Calculated properties

tetragonal lanthanum niobate (I4₁/a) (-1.5% uniaxial strain along [001]) was studied in r2SCAN+SOC, where its V/N equals 14.0 Å3/atom. Experimentally, unstrained LaNbO4 (C2/c) has a volume of 13.95 Å³/atom (diffraction).

MgLa2Al7 (P-4m2) was studied in r2SCAN+D3(BJ)-ATM, where its V/N equals 21.5 Å3/atom.

cubic LaInF₆ (Fm3̄m) was studied in PBEsol, where its formation enthalpy equals -3.30 eV/atom.

Within r2SCAN, tetragonal SrCaLa₂Cu (P4/mmm) is found to have an electronic density of states near the Fermi level (within about 0.2 eV) of 1.652 states/eV per atom, an isotropically averaged Drude plasma energy of 2.498 eV, a basal-plane Drude plasma energy ħω_p of 2.514 eV, an intraband plasma energy for polarisation parallel to the c axis of 2.464 eV, a product of resistivity and electron mean free path, averaged over directions of 22.06 10⁻¹⁶ Ω m² and a (ρλ)_ab of 22.30 10⁻¹⁶ Ω m².

Within PET-OMat-S (machine-learned potential), monoclinic La₃Y₃InGa₂Ge₃ (C2) (+3% biaxial strain in the (001) plane) is found to have a strain energy of 17.77 meV per atom and a ⟨σ_∥⟩ (tension positive) of 3.426 GPa.

orthorhombic K₅H₄I (Immm) was studied in PBEsol+D3, where its V/N equals 27.1 Å3/atom.

wurtzite BP (P63mc) (+0.8% uniaxial strain along [11-20]) was studied in CAM-B3LYP, where its calculated bandgap equals 4.77 eV. Experimentally, unstrained BP (F-43m) has a band gap of 2.0 eV (298 K).

tetragonal CaInAlTe₄ (P4/nbm) was studied in r2SCAN+D4 (remark: doubtful), where its static dielectric constant equals 13.6.

Within rVV10, ZrGaAl2 (I4/mmm) is found to have a min. optical phonon freq. at Γ (imag. as negative) of 72.86 cm^-1.

trigonal HfW₂S₆ (P3̄1m) was studied in rVV10 (remark: without LO-TO splitting), where its highest optical phonon frequency at Γ equals 355 cm^-1.

Within GW (G₀W₀@r2SCAN), AlSb (F-43m) (+0.75% shear strain between [110] and [001]) is found to have a calculated bandgap of 1.88 eV. When unstrained AlSb (zincblende, F-43m) is measured, the band gap is 1.62 eV.

EuTi2Ir2 (I4/mmm) was studied in PBEsol, where its calculated density equals 10.94 g/cm³, its average nearest-neighbour interatomic distance equals 2.673 Å, its lattice constant a equals 4.214 Å, its cell parameter along the c axis equals 10.80 Å and its average nearest-neighbor distance at the 16-coordinate Eu site equals 3.340 Å.

Within MACE-MPA-0 (machine-learned potential), orthorhombic copper germanium sulfide (Imm2) (-2.25% uniaxial strain along [010], other dimensions held) is found to have a strain energy of 3.783 meV per atom and a tension-positive uniaxial stress of -2.914 GPa.

hexagonal Ti₅In (P6̄2m) was studied in PBEsol, where its min. optical phonon freq. at Γ (imag. as negative) equals 116.8 cm^-1.

monoclinic ordered Hf₀.₅Zr₀.₅O₂ (Pc) was studied in MACE-MPA-0 (machine-learned potential), where its V/N equals 12.0 Å3/atom.

tetragonal LaZrCo₂ (P4/mmm) was studied in HSE12s (remark: doubtful), where its average v_F equals 4.885 10⁵ m/s.